Calculated properties

With MACE-MPA-0 (machine-learned potential), we obtain for ScInAl2O6 (space group R32) (R32 order with 0% unlike pairs) an energy relative to the ordered R3 structure of -2.440 meV per atom.

With r2SCAN meta-GGA, we obtain for rhombohedral Na3Li4VO6 (space group R3) a total magnetic moment per atom of 0.00 μ_B/atom.

Calculations on orthorhombic TaGeSi (space group Fdd2) with DFT (PBEsol) yield a cell volume per atom of 15.2 A^3/atom.

Calculations on trigonal ordered Sn0.125Ge0.25Si0.625 (space group P3m1) with revTPSS yield a cell volume per atom of 21.8 A^3/atom.

With DFT-LDA, we obtain for trigonal GaBSb2 (space group P3m1) a heat of formation of 0.31 eV/atom.

With PET-MAD-S 1.6 (machine-learned potential), we obtain for monoclinic TiTaSi2 (space group Pm) a cell volume per atom of 15.3 A^3/atom.

With DFT (PBEsol), we obtain for monoclinic RuCu3 (space group C2/m) a density of states within about 0.2 eV of the Fermi energy of 0.534 states/eV per atom and a Fermi velocity averaged over the Fermi surface of 4.077 10⁵ m/s.

With HSE06 hybrid DFT, we obtain for a two-dimensional (2D) nanosheet of Sn3Se5S (in-plane strain: +2%, biaxial) (remark: doubtful: the k-points may have missed a band edge, or a crossing of bands) an IP of 6.96 eV.

Calculations on beta-silver sulfide iodide with DFT (PBEsol) (remark: doubtful: it includes the strain energy of another functional's geometry) yield a heat of formation of -0.04 eV/atom.

Calculations on hexagonal ordered W0.5Mo0.5S2 (space group P-6m2) with PBE+D3(BJ) yield a unit-cell parameter a of 3.151 Å, a unit-cell parameter c of 12.10 Å, a calculated density of 6.513 g/cm3 and an average nearest-neighbor distance of 2.404 Å.

Calculations on cubic scandium mononitride with r2SCAN meta-GGA yield an incompressibility of 213 GPa. In the lab, it shows a bulk modulus of 221 GPa (powder, synchrotron XRD in a diamond anvil cell to 53.9 GPa).

Calculations on rocksalt lithium chloride (space group Fm-3m) ([001] axis strained uniaxially by +1.6%) with DFT (PBEsol) yield a calculated density of 2.154 g/cm3, an average nearest-neighbor distance of 2.521 Å, a minimum distance from Cl to its nearest neighbors of 2.521 Å, a first-shell Cl bond distance (max.) of 2.571 Å and a mean transverse strain ε_trans of -0.377 %. Experimentally, unstrained LiCl (Fm-3m) has a density of 2065 kg/m³.

Calculations on monoclinic zirconium oxide ([010] axis strained uniaxially by -1.5%) with DFT (PBEsol) yield a strain energy of 1.870 meV per atom and a uniaxial stress σ (positive in tension) of -3.271 GPa.

Calculations on orthorhombic Pb3HfTi2O9 (space group Pmm2) with revTPSS (remark: doubtful: it includes the strain energy of another functional's geometry) yield a heat of formation of -2.41 eV/atom.

Calculations on BaCdAsF (space group P4/nmm) (+3% uniaxial strain along [001], other dimensions held) with DFT (PBEsol) yield a lowest Γ-point phonon frequency excluding acoustic modes (imaginary reported as negative) of 52.38 1/cm.

With PBE0@PBE, we obtain for orthorhombic ordered Ta1.5Nb0.5O5 (space group Pmm2) (+2% (100) biaxial strain) a calculated minimum vertical band gap of 5.082 eV.